compound	space group	case	method	result	experiment
GeSb₂S₂Te₂	R3m	at 4 GPa	rev-vdW-DF2	a-axis lattice constant 3.986 angstrom; unit-cell parameter c 37.05 angstrom; crystal density 6.209 g cm⁻³; mean nearest-neighbour distance 2.773 angstrom; shortest S–X distance (X in the first shell) 2.560 angstrom; longest S–X distance (X = first-shell neighbor) 2.671 angstrom	-
DyY	P-6m2	+2.4% uniaxial strain along [0001]	LDA	a-axis lattice constant 3.461 angstrom; unit-cell parameter c 5.633 angstrom; crystal density 7.146 g cm⁻³; mean nearest-neighbour distance 3.453 angstrom; shortest Dy–X distance (X in the first shell) 3.453 angstrom; longest Dy–X distance (X = first-shell neighbor) 3.461 angstrom	-
Sn3GeSe8	P2/m	+2% uniaxial strain along [100]	PBE+D3(BJ)	a-axis lattice constant 6.687 angstrom; b-axis lattice constant 3.776 angstrom; unit-cell parameter c 11.82 angstrom; crystal density 5.900 g cm⁻³; mean nearest-neighbour distance 2.682 angstrom; shortest Ge–X distance (X in the first shell) 2.629 angstrom	-
CoPdSi₂	P2₁	-	PBE	a-axis lattice constant 4.640 angstrom; b-axis lattice constant 4.663 angstrom; unit-cell parameter c 4.653 angstrom; crystal density 7.310 g cm⁻³; mean nearest-neighbour distance 2.400 angstrom; β angle of the conventional unit cell 91.85 °	-
TaNbO₅	C2/m	at 2 GPa	r2SCAN	a-axis lattice constant 7.656 angstrom; b-axis lattice constant 7.702 angstrom; unit-cell parameter c 6.806 angstrom; crystal density 6.117 g cm⁻³; mean nearest-neighbour distance 1.922 angstrom; shortest O–X distance (X in the first shell) 1.881 angstrom	-
ordered Sn₀.₃₇₅Si₀.₁₂₅Ge₀.₅	P3m1	-1.5% biaxial strain in the (11-20) plane	PBE	a-axis lattice constant 4.229 angstrom; unit-cell parameter c 13.97 angstrom; crystal density 5.102 g cm⁻³; mean nearest-neighbour distance 2.554 angstrom; shortest Ge–X distance (X in the first shell) 2.445 angstrom; longest Ge–X distance (X = first-shell neighbor) 2.648 angstrom	-
Pd₃As	I-4	+2% biaxial strain in the (001) plane	r2SCAN	a-axis lattice constant 10.28 angstrom; unit-cell parameter c 4.712 angstrom; crystal density 10.53 g cm⁻³; mean nearest-neighbour distance 2.500 angstrom; shortest As–X distance (X in the first shell) 2.488 angstrom; longest As–X distance (X = first-shell neighbor) 2.766 angstrom	unstrained Pd3As (I-4): a = 9.974, c = 4.822 Å (X-ray diffraction); unstrained Pd3As (Fe3P type, I-4): density = 10.91 g/cm³ (X-ray density)
GeTa4C4Sn	P3m1	-	PBEsol	a-axis lattice constant 3.534 angstrom; unit-cell parameter c 14.46 angstrom; crystal density 10.22 g cm⁻³; mean nearest-neighbour distance 2.136 angstrom; shortest Ge–X distance (X in the first shell) 2.664 angstrom; longest Ge–X distance (X = first-shell neighbor) 2.749 angstrom	-
NaSbTe₂	R-3m	+1.2% uniaxial strain along [0001]	PBEsol	a-axis lattice constant 4.344 angstrom; unit-cell parameter c 22.80 angstrom; crystal density 5.346 g cm⁻³; mean nearest-neighbour distance 3.104 angstrom; shortest Sb–X distance (X in the first shell) 3.059 angstrom; longest Sb–X distance (X = first-shell neighbor) 3.059 angstrom	unstrained NaSbTe2 (cubic, Fm-3m): density = 5.24 g/cm³ (calculated from lattice parameters; quenched, metastable)
HfTi₂NiSi₄	Pm	at 15 GPa	PBEsol	a-axis lattice constant 4.930 angstrom; b-axis lattice constant 3.821 angstrom; unit-cell parameter c 5.822 angstrom; crystal density 6.929 g cm⁻³; mean nearest-neighbour distance 2.403 angstrom; shortest Ti–X distance (X in the first shell) 2.510 angstrom	-
BiSbS₃	C2	-	PBE	a-axis lattice constant 10.38 angstrom; b-axis lattice constant 8.233 angstrom; unit-cell parameter c 6.973 angstrom; crystal density 4.912 g cm⁻³; mean nearest-neighbour distance 2.537 angstrom; β angle of the conventional unit cell 104.3 °	-
CuAlO2	R3m	at 4.5 GPa	PBE	a-axis lattice constant 2.815 angstrom; unit-cell parameter c 16.83 angstrom; crystal density 5.286 g cm⁻³; mean nearest-neighbour distance 1.904 angstrom; ⟨d⟩ from the Cu site to its 4 NNs 2.242 angstrom	CuAlO2 (rhombohedral, R-3m) at ambient pressure: density = 5.104 g/cm³ (X-ray)